DFT results

| compound | symmetry | case | theory | remark | result | measured |
|---|---|---|---|---|---|---|
| gallium scandium nitride (GaScN2) | P3m1 | same cell size and shape as GaAlN2 | PBEsol | without LO-TO splitting | highest phonon wavenumber at q = 0 (without LO–TO splitting) 753 1/cm | - |
| Pd3Sn | P-6m2 | +2.4% biaxial strain in the (0001) plane | PBE | - | near-Fermi-level density of states (DOS, window half-width ≈ 0.2 eV) 0.675 states/eV per atom; avg. Fermi velocity v_F 3.996 10⁵ m/s; strain energy per atom 4.213 meV atom⁻¹; avg. in-plane stress (+ = tension) 1.554 GPa | - |
| tantalum tungsten molybdenum carbide (TaWMo2C4) | P3m1 | same cell size and shape as TaWMo2N4 | PBE | - | near-Fermi-level density of states (DOS, window half-width ≈ 0.2 eV) 0.363 states/eV per atom | - |
| zinc-blende SiC | - | - | Vashishta (force field) | - | total energy with respect to the R3m structure -12.93 meV atom⁻¹ | - |
| cubic SrZrO3 | Pm-3m | - | SevenNet-0 (machine-learned potential) | - | V/N 14.8 A^3/atom | SrZrO3 (Pnma): volume = 13.79 Å³/atom (diffraction) |
| GaAlNP | Pmm2 | +0.5% biaxial strain in the (010) plane | rVV10 | doubtful | near-Fermi-level density of states (DOS, window half-width ≈ 0.2 eV) 0.032 states/eV per atom | - |
| magnesium manganese cobalt oxide (Mg6MnCoO8) | P4/mmm | - | PBE+U | - | cell parameter a 4.295 angstrom; lattice constant c 8.572 angstrom | - |
| titanium niobium vanadium nitride (TiNbVN3) | Imm2 | applied [100]–[001] shear of +1.12% | PET-OMat-S (machine-learned potential) | - | strain energy per atom 0.736 meV atom⁻¹; τ 2.059 GPa | - |
| La2MoN2O2 | P-6m2 | - | WC | - | near-Fermi-level density of states (DOS, window half-width ≈ 0.2 eV) 0.274 states/eV per atom; largest atomic spin magnetic moment 0.793 μ_B | - |
| hafnium titanium oxide (HfTi3O8) | Cmmm | ε_biax = +1.5% in the (010) plane | PBEsol | - | V/N 11.1 A^3/atom | - |
| Lu2Si2O7 | Fd-3m | under uniaxial strain of +1% in the [110] direction | PBEsol | doubtful | m_h* (harmonic average over directions) 1.314 mₑ | - |
| Cd2SSe | P-4m2 | +3% biaxial (001) strain at constant perpendicular cell length | Stillinger-Weber (force field) | - | strain energy per atom 18.80 meV atom⁻¹; avg. in-plane stress (+ = tension) 3.626 GPa | - |
| intermetallic CoFe | R-3m | - | PBEsol | - | V/N 10.9 A^3/atom | CoFe (Pm-3m): volume = 11.66 Å³/atom (diffraction) |
| antiperovskite Ca3PbO | Pm-3m | - | PBE0 | - | calculated VBM–CBM gap 0.82 eV | - |
| β-AlGaO3 | - | - | PBE | - | ⟨d_NN⟩ (Al site, 6-fold coordination) 1.979 angstrom | - |
| lutetium chromium oxide (LuCrO3) | R-3c | - | SevenNet-0 (machine-learned potential) | - | lowest optical phonon frequency at Γ (imaginary shown as negative) -131.7 1/cm | - |
| HfTiN2 | P4/mmm | - | r²SCAN+rVV10 | - | formation energy -2.04 eV per atom | - |
| Cd3Hg3Zn2Se8 | Cmm2 | - | Stillinger-Weber (force field) | without LO-TO splitting | highest phonon wavenumber at q = 0 (without LO–TO splitting) 295 1/cm | - |
| Nb2AsP | Imm2 | - | PET-OMAD-S (machine-learned potential) | - | lowest optical phonon frequency at Γ (imaginary shown as negative) 149.9 1/cm | - |
| intermetallic Zr2Ag | I4/mmm | - | PBE | doubtful: it includes the strain energy of another functional's geometry | formation energy -0.11 eV per atom | - |
| tin platinum selenide (SnPtSe4) | - | 2D sheet, -1.2% in-plane uniaxial strain perpendicular to the shortest lattice vector | PBE | - | cell parameter a 3.824 angstrom; b-axis lattice constant 6.510 angstrom; mean distance to the closest neighbouring atom 2.566 angstrom; vertical distance between the top and bottom atoms 3.039 angstrom; shortest bond length from Pt to its first coordination sphere 2.536 angstrom; longest center-to-vertex distance in the Pt coordination polyhedron 2.541 angstrom | - |
| hexagonal diamond (C) | - | ε_biax = -3% in the (10-10) plane | AIREBO (force field) | - | strain energy per atom 46.96 meV atom⁻¹; avg. in-plane stress (+ = tension) -47.96 GPa | - |
| Bi2Te3-type In2Te3 | - | same cell size and shape as Sb2Te3 | PBE+D3(BJ) | - | single-crystal elastic constant C33 21.33 GPa; single-crystal elastic constant C44 7.63 GPa; Poisson's ratio (Hill) 0.281 | - |
| CuPt-ordered In2PAs | - | under uniaxial strain of -1% in the [0001] direction | PET-OMAD-S (machine-learned potential) | - | lowest optical phonon frequency at Γ (imaginary shown as negative) 45.80 1/cm | - |